DFT results

DFT (PBEsol) run on CuFeSe2 (copper iron selenide) (P-42m), -1.5% biaxial strain parallel to (001) finished: magnetic moment = 0.00 μB/atom
PBE+U run on FeZnMn4O8 (F-43m) finished: magnetic moment = 0.86 μB/atom
rigid-ion Morse (force field) run on magnesium zinc oxide Mg2ZnO3 (P-3m1), ε_[0001] = -3%, uniaxial (remark: without LO-TO splitting) finished: highest zone-center phonon = 729 cm-1
GW (G0W0@PBE) run on cubic strontium fluoride, (110) in-plane biaxial strain of +2%, no out-of-plane cell relaxation finished: calculated band gap = 9.96 eV
DFT (PBEsol) run on ordered Mg0.5Zn0.5O (P4mm), ε_[001] = -0.75%, uniaxial finished: volume = 9.5 Å³/atom
DFT (PBE) run on cubic rubidium manganese fluoride finished: largest spin moment on one atom = 4.786 μB
PBE+D3(BJ) run on WSeTe (P63mc), +1.5% biaxial strain in the (0001) plane finished: volume = 22.4 Å³/atom
rev-vdW-DF2 run on LaAgAl3 intermetallic (I4mm) finished: density of states within about 0.2 eV of the Fermi level = 0.280 states/eV per atom
DFT (r2SCAN) run on titanium molybdenum boride TiMo2B6 (R-3m) (remark: doubtful: it includes the strain energy of another functional's geometry) finished: formation energy = -0.58 eV/atom
MACE-MPA-0 (machine-learned potential) run on titanium vanadium oxide TiVO4 (Pmn2_1), (001) in-plane biaxial strain of +1.5%, no out-of-plane cell relaxation finished: energy relative to the unstrained cell = 6.287 meV/atom, mean in-plane stress, positive in tension = 5.566 GPa
DFT (PBEsol) run on barium strontium hafnium oxide BaSr2Hf3O9 (P-3m1) finished: lattice constant a = 5.818 Å, lattice constant c = 7.121 Å, density = 7.892 g/cm³, mean distance to the nearest neighbour = 2.218 Å
DFT (LDA) run on CaTiO3 (calcium titanate) (P4mm) finished: volume = 11.3 Å³/atom [measured: CaTiO3 (Pnma): volume = 11.18 Å³/atom (diffraction)]